First-principles data

DFT (PBE) gives TaNbMo2P4 in Imm2, #44 (+0.8% biaxial strain in the (100) plane) an a-axis lattice constant of 3.257 Å, a unit-cell edge length b of 13.18 Å, a length of lattice vector c of 5.726 Å, a ρ_calc of 7.969 g/cm³, a mean nearest-neighbour distance of 2.493 Å and a shortest Mo–X distance (X in the first shell) of 2.476 Å. DFT (PBEsol) predicts that Os in P63/mmc (at 6 GPa) has a density of states within about 0.2 eV of the Fermi energy of 0.559 states/eV per atom and a mean Fermi velocity ⟨v_F⟩ of 8.144 10⁵ m/s. DFT (PBEsol) predicts that SrTiN2 in P4/nmm (at 10 GPa) has an a-axis lattice constant of 3.788 Å, a length of lattice vector c of 7.425 Å, a ρ_calc of 5.097 g/cm³, a mean nearest-neighbour distance of 2.022 Å, a shortest N–X distance (X in the first shell) of 1.804 Å and a maximum first-shell N–neighbour separation r_max of 2.001 Å. Experimentally, SrTiN2 (P4/nmm) at ambient pressure has a = 3.882, c = 7.701 Å (powder, diffraction). DFT (PBEsol) gives an isolated sheet of MoSeTe (+0.75% biaxial strain in its plane) (remark: doubtful) an electron affinity of 4.9 eV. PET-OMat-S (machine-learned potential) predicts that InGa2Al2N5 in R3m, #160 (-0.8% biaxial strain in the (11-20) plane) has a cell volume per atom of 12 A^3/atom. SevenNet-l3i5 (machine-learned potential) gives Co3Ni5Si8 in Pm, #6 (+2% uniaxial strain along [001]) a cell volume per atom of 12 A^3/atom. PET-OMat-S (machine-learned potential) gives cubic perovskite CsHgF3 in Pm-3m, #221 (+2.4% biaxial strain in the (001) plane) an E_strain of 5.750 meV/atom and a mean in-plane normal stress in the tension-positive convention of 1.798 GPa. GW (G0W0 from PBE) predicts that nantokite (CuCl) (+1.5% uniaxial strain along [110]) has a calculated bandgap energy of 1.4 eV. In experiments on unstrained CuCl (F-43m), the band gap is 3.4 eV. DFT (PBEsol) gives CeRhZn2In3 in P-4m2 a magnetic moment per atom of 0.1 μ_B/atom. SevenNet-0+D3(BJ) (machine-learned potential) predicts that In6AlPAs6 in Cm, #8 has a cell volume per atom of 27 A^3/atom. rVV10 gives Sc2Ge2O5 in P-3m1, #164 a lowest q = 0 optical phonon frequency ν_opt (minus sign if imaginary) of -149.9 1/cm. DFT (PBEsol) gives TaTiW2 in P2/m, #10 a mean distance between the titanium site and the 8 closest atoms of 2.753 Å. DFT (PBEsol) gives Y3AlN4 in P3m1, #156 a formation energy from the elements of -1.4 eV/atom. PET-OMat-S (machine-learned potential) gives Mg14VGa in Amm2, #38 a formation energy from the elements of 0.1 eV/atom. DFT (PBE) gives Hf2Zr4C3N3 in C2/m, #12 (+2.4% biaxial strain in the (100) plane) a maximum first-shell Zr–neighbour separation r_max of 2.381 Å and an out-of-plane strain ε_⊥ for the (100) orientation of -1.198 %. DFT (r2SCAN) predicts that HfTi3MoN5 in R3m, #160 (remark: doubtful: it includes the strain energy of another functional's geometry) has a formation energy from the elements of -1.6 eV/atom. DFT (r2SCAN) gives YTaO4 in I4_1md, #109 (on the lattice of ScTaO4) a m_e* of 0.93 m_e. PBE0@PBE predicts that Ca3H2I4 in I4/mmm, #139 (at 6 GPa) has a calculated min. direct gap of 4.131 eV. DFT (PBE) gives Ag6ZnSi in Pmm2, #25 (+2.25% biaxial strain in the (001) plane) a maximum first-shell Zn–neighbour separation r_max of 3.017 Å and an out-of-plane strain ε_⊥ for the (001) orientation of -2.096 %. MACE-MPA-0+D3(BJ) (machine-learned potential) predicts that CdSnO3 in C2/m, #12 has a lowest q = 0 optical phonon frequency ν_opt (minus sign if imaginary) of -98.87 1/cm. DFT (r2SCAN) predicts that TiO2(B) in C2/m, #12 has a cell volume per atom of 12 A^3/atom. Measurements on TiO2 (P42/mnm) find a volume of 10.41 Å³/atom (diffraction). WC gives ZrSiC2 in P6_3mc, #186 a cell volume per atom of 13 A^3/atom. DFT (r2SCAN) gives Si5Ge3Sn2 in R3m (+2.4% uniaxial strain along [0001]) an average lateral strain of -0.382 %. DFT (LDA) predicts that BAs in P6_3/mmc, #194 has a lowest q = 0 optical phonon frequency ν_opt (minus sign if imaginary) of 30.27 1/cm. DFT (PBEsol) predicts that α-AlF3 has an a-axis lattice constant of 4.941 Å, a length of lattice vector c of 12.58 Å, a ρ_calc of 3.147 g/cm³ and a mean nearest-neighbour distance of 1.818 Å. Experiment gives it a = 4.925, c = 12.448 Å (VF3 type) and a density of 3.1 g/cm³ (trigonal). DFT (r2SCAN) predicts that 4H-SiC in P6_3mc, #186 (+2.4% biaxial strain in the (0001) plane) has a calculated bandgap energy of 2.5 eV. When unstrained SiC (4H polytype, P63mc) is measured, the band gap is 3.26 eV. PET-OMat-S (machine-learned potential) predicts that ZrCu5 in F-43m, #216 has a cell volume per atom of 14 A^3/atom. DFT (LDA) gives NaZnAs in P4/nmm, #129 (remark: without LO-TO splitting) a highest-frequency Γ mode without LO–TO splitting of 248 1/cm. r2SCAN+rVV10 predicts that TaV4WC6 in P-6, #174 has a density of states within about 0.4 eV of the Fermi energy of 0.831 states/eV per atom. DFT (r2SCAN) predicts that TaSi3C4 in P3m1, #156 has a density of states within about 0.4 eV of the Fermi energy of 0.133 states/eV per atom. DFT (PBE) predicts that ZnTe in F-43m, #216 (+1% biaxial strain in the (001) plane) has an E_strain of 0.987 meV/atom and a mean in-plane normal stress in the tension-positive convention of 0.587 GPa. hybrid DFT (HSE06) predicts that WPb2 in P6_422, #181 (on the lattice of WSn2) has a calculated bandgap energy of 0.0 eV.